Computed values

tetragonal Ga2S3 [I41md] by HSE06 hybrid DFT -> lattice constant a 6.797 Å, lattice constant c 10.73 Å
tetragonal scheelite BiVO4, As-for-Bi substitution (As_Bi), 1 of 4 replaced by HSE06 hybrid DFT -> lattice constant a 5.159 Å, lattice constant c 11.82 Å, mean distance from the doped site to its 8 nearest neighbours 2.554 Å, change in volume per atom 3.509 %
TcSi [P213] by r2SCAN meta-GGA -> lattice constant a 4.745 Å; vs measured: a = 4.755 Å
monoclinic Na2YBiTe4 [P2/m], Pb-for-Bi substitution (Pb_Bi), 1 of 4 replaced by r2SCAN meta-GGA -> lattice constant a 7.756 Å, lattice constant b 4.444 Å, lattice constant c 7.950 Å, mean distance from the doped site to its 6 nearest neighbours 3.187 Å, change in volume per atom 0.032 %
1T-PtS2 [P-3m1], Li substituting for Pt, 1 in 9 by r²SCAN+D3(BJ) -> lattice constant a 3.570 Å, mean distance from the doped site to its 6 nearest neighbours 2.474 Å, change in volume per atom -4.931 %
monoclinic AuSi7C8 [Cm], long dopant–dopant distance by r2SCAN meta-GGA -> lattice constant a 10.25 Å, lattice constant b 12.44 Å, lattice constant c 7.476 Å, shortest distance between the two Au atoms 4.834 Å
Pb3SnSe4, (110)-oriented film, approximately 12 Å thick, {100} in cubic notation by DFT (PBEsol) -> lattice constant a 6.055 Å, lattice constant b 12.16 Å, mean distance to the nearest neighbour 2.850 Å, height between the outermost atoms 9.077 Å
Cu3NbSe3Te [R3m] by r2SCAN meta-GGA -> lattice constant a 8.189 Å, lattice constant c 9.769 Å